Computed values

Calculations on LiNbO3-type SnMnO3 (+2% biaxial strain parallel to (0001)) with DFT-PBEsol yield a volume of 11.9 Å³ per atom. In the lab, unstrained SnMnO3 (R-3) shows a volume of 12.02 Å³/atom (diffraction).
With PET-OMat-S (machine-learned potential), we obtain for H2PbCo2As2O10 [C2/m] a volume of 11.3 Å³ per atom.
With DFT-PBE, we obtain for GaInN2 [P3m1, trigonal] (+1.5% biaxial strain parallel to (10-10)) a volume of 14.2 Å³ per atom.
Calculations on Ge5C [P-62m, hexagonal] (-1% biaxial strain parallel to (0001)) with PET-MAD-S 1.6 (machine-learned potential) yield a volume of 18.3 Å³ per atom.
Calculations on ZnCd3Se4 [Pm, monoclinic] (at 2 gigapascals) with Stillinger-Weber (force field) yield a volume of 25.5 Å³ per atom.
With DFT-PBE, we obtain for MnFeNi6 [P4/mmm] (+1.6% biaxial strain in the (001) plane) a volume of 11.4 Å³ per atom.
Calculations on AlB3N4 [Pmm2, orthorhombic] with DFT (LDA) yield a volume of 9.7 Å³ per atom.
With DFT-PBEsol, we obtain for MgCdZn2S4 [P3m1] (P3m1 order with 30% unlike pairs) a volume of 21.4 Å³ per atom.
Calculations on Mn2Ta Laves phase with DFT-PBE yield a volume of 13.2 Å³ per atom. Experiment gives it a volume of 13.26 Å³/atom (diffraction).
Calculations on Ga2PAs [P3m1, trigonal] (-1% biaxial strain parallel to (10-10)) with DFT-PBEsol yield a volume of 21.0 Å³ per atom.
With PBE+D3(BJ), we obtain for Mo2W2S3Se5 [P3m1, trigonal] (-0.75% biaxial strain parallel to (0001)) a volume of 18.6 Å³ per atom.
Calculations on BC2N [P2221] (-2.4% biaxial strain in the (010) plane) with PET-MAD-S 1.6 (machine-learned potential) yield a volume of 5.6 Å³ per atom.
Calculations on ZnAu2GeS4 [I-42m, tetragonal] (at 4.5 gigapascals) with DFT-PBE yield a volume of 20.6 Å³ per atom.
With DFT-PBE, we obtain for Co6TaW [P-6m2, hexagonal] (at 20 gigapascals) a volume of 11.0 Å³ per atom.
With DFT-PBEsol, we obtain for ZnMgO2 [P3m1, trigonal] a volume of 11.9 Å³ per atom.
Calculations on AlInO3 [R32, rhombohedral] (-1.5% biaxial strain parallel to (0001)) with DFT-PBEsol yield a volume of 10.4 Å³ per atom.
Calculations on 4H-SiC [P63mc] with DFT (LDA) yield a volume of 10.1 Å³ per atom. Experiment gives SiC (R3m) a volume of 10.33 Å³/atom (diffraction).
With DFT-PBE, we obtain for Zn3S2Se [P3m1, trigonal] (+2.4% biaxial strain parallel to (11-20)) a volume of 22.0 Å³ per atom.
With RPBE, we obtain for YF3 [Pm-3m, cubic] (initial space group: Pm-3m) a volume of 21.4 Å³ per atom. Experimentally, YF3 (Pnma) has a volume of 11.96 Å³/atom (diffraction).
With DFT-PBEsol, we obtain for In5AlSb6 [P-4m2] a volume of 33.8 Å³ per atom.
Calculations on NbYO4 [P-4m2, tetragonal] (at 6 gigapascals) with DFT-PBEsol yield a volume of 10.9 Å³ per atom. When NbYO4 (C2/c) at ambient pressure is measured, the volume is 12.36 Å³/atom (diffraction).
With DFT-PBE, we obtain for NiPt2CoSi4 [Pm, monoclinic] a volume of 13.6 Å³ per atom.
With PET-OMAD-S (machine-learned potential), we obtain for BaBPF10 [P-62m, hexagonal] (+1% biaxial strain parallel to (0001)) a volume of 14.9 Å³ per atom.
With PET-MAD-S 1.6 (machine-learned potential), we obtain for Al3Ga2 [C2/m, monoclinic] a volume of 16.3 Å³ per atom.